At the PBE+U level, Li2CrF6 (lithium chromium fluoride) (P42/mnm, No. 136) shows a net magnetization of 0.22 μB/atom.
According to GGA-PBEsol, NiAl2O4 (nickel aluminum oxide) (Fd-3m, No. 227) ([110] axis strained uniaxially by +1.5%) has a density of states N(E) averaged over approximately EF ± 0.4 eV of 0.410 states/eV per atom, a spin polarization near the Fermi level of -99.87 %, a largest atomic spin magnetic moment of 1.562 μB, an E_strain of 0.923 meV per atom and a uniaxial normal stress (compression negative) of 2.198 GPa.
According to rev-vdW-DF2, AlBN2 (P-6m2, No. 187) has a computed Eg^dir of 2.315 eV.
At the rigid-ion Morse (force field) level, BaSrZr2O6 (barium strontium zirconium oxide) (Pmm2, No. 25) (remark: doubtful) shows a C44 of 75.58 GPa, a ν_VRH of 0.263, a polycrystalline P-wave velocity of 7.429 km/s, a speed of sound (shear waves, polycrystal) of 4.212 km/s and a Debye characteristic temperature from elastic data of 570.8 K.
According to LDA, intermetallic Pd3Al7 (Im-3m, No. 229) has a volume per atom of 16.2 A^3/atom.
At the LDA level, a nanosheet of HfSSe (+0.8% uniaxial strain along the shortest lattice vector) shows an E_strain of 0.389 meV per atom and an in-plane uniaxial stress (+ tensile, − compressive) of 0.615 N/m.
According to GGA-PBEsol, AlBiFe2O6 (R3) (on the lattice of TiBiFe2O6) has a largest atomic spin magnetic moment of 3.693 μB.
As measured, ZrC (Fm-3m) has a Poisson's ratio of 0.192, a longitudinal speed of sound of 8.24 km/s (298 K) and a Debye temperature of 699 K (experimental value quoted from Chang). At the GGA-PBE level, zinc-blende ZrC (F-43m, No. 216) shows a ν_VRH of 0.384, a polycrystalline P-wave velocity of 6.123 km/s, a speed of sound (shear waves, polycrystal) of 2.657 km/s and a Debye characteristic temperature from elastic data of 351.7 K.
According to r²SCAN, cubic WO3 ([111] axis strained uniaxially by -2.4%) (remark: without LO-TO splitting) has a highest Γ-point phonon frequency of 612 cm⁻¹.
At the r²SCAN level, In2Ga2P3As (R3m) (-3% uniaxial strain along [0001]) shows an a-axis lattice constant of 4.074 Å, a lattice parameter c of 38.73 Å, a ρ of 4.804 g/cc, an average distance from each atom to its closest neighbor of 2.415 Å, a shortest In–neighbor distance in the first coordination shell of 2.502 Å and a maximum distance from In to its first-shell neighbors of 2.578 Å.
According to RPBE, a nanosheet of ScSbSe2Te (ε_biax = +1% in plane) (remark: doubtful) has an ionisation energy of 6.03 eV.
At the r²SCAN level, TiAs (titanium arsenide) (Fm-3m, No. 225) shows a bulk modulus of 124 GPa.
At the HSE level, Pb2BiTaO6 (lead bismuth tantalum oxide) (Amm2, No. 38) ([001]–[100] shear strain: +3.38%) shows a computed Eg^dir of 2.857 eV.
At the GGA-PBE level, Zn3S2Se (C222, No. 21) ([010] axis strained uniaxially by -2.4%) shows an E_strain of 3.508 meV per atom and a uniaxial normal stress (compression negative) of -2.145 GPa.
According to PET-MAD-S 1.6 (machine-learned potential), Pb2SnCd2S5 (R3m) has a bulk modulus of 63 GPa.
According to GGA-PBEsol, KNaF2 (potassium sodium fluoride) (R-3m, No. 166) ([11-20]–[0001] shear strain: +2.25%) has a static dielectric constant κ of 6.0.
At the GGA-PBEsol level, HgZn5S4Se2 (Cm) (remark: doubtful: it includes the strain energy of another functional's geometry) shows an E_f of -0.64 eV atom⁻¹.
At the GW (G0W0 from PBE) level, NaTlO (sodium thallium oxide) (P63mc, No. 186) shows a computed Eg of 1.58 eV.
At the HSE06@PBE level, BaCaF2Cl2 (R-3m, No. 166) (external pressure of 4 GPa) shows a computed Eg^dir of 5.289 eV.
According to GGA-PBEsol, Ga2TeS (R-3m, No. 166) ((10-10) biaxial strain, ε∥ = +1%, ε⊥ = 0) has a density of states N(E) averaged over approximately EF ± 0.2 eV of 0.428 states/eV per atom, a mean magnitude of the group velocity on the Fermi surface of 8.362 10⁵ m/s, an E_strain of 1.633 meV per atom and a mean in-plane stress (negative in compression) of 1.387 GPa.
According to PET-OMat-S (machine-learned potential), Al7N2P3As2 (Imm2, No. 44) has an E_f of -0.59 eV atom⁻¹.
When NaInS2 (R-3m) is measured, the volume is 20.76 Å³/atom (diffraction). At the LDA level, NaInS2 (sodium indium sulfide) (R-3m, No. 166) shows a volume per atom of 20.0 A^3/atom.
Experiment gives unstrained Ag2O (Pn-3m) a band gap of 1.35 eV (approximate). According to GGA-PBE, anti-CdI2-type Ag2O ([11-20] axis strained uniaxially by +2%) has a computed Eg of 0.00 eV.
According to GGA-PBEsol, PtCoNiSi6 (I4mm) (at 6 GPa) has a volume per atom of 13.3 A^3/atom.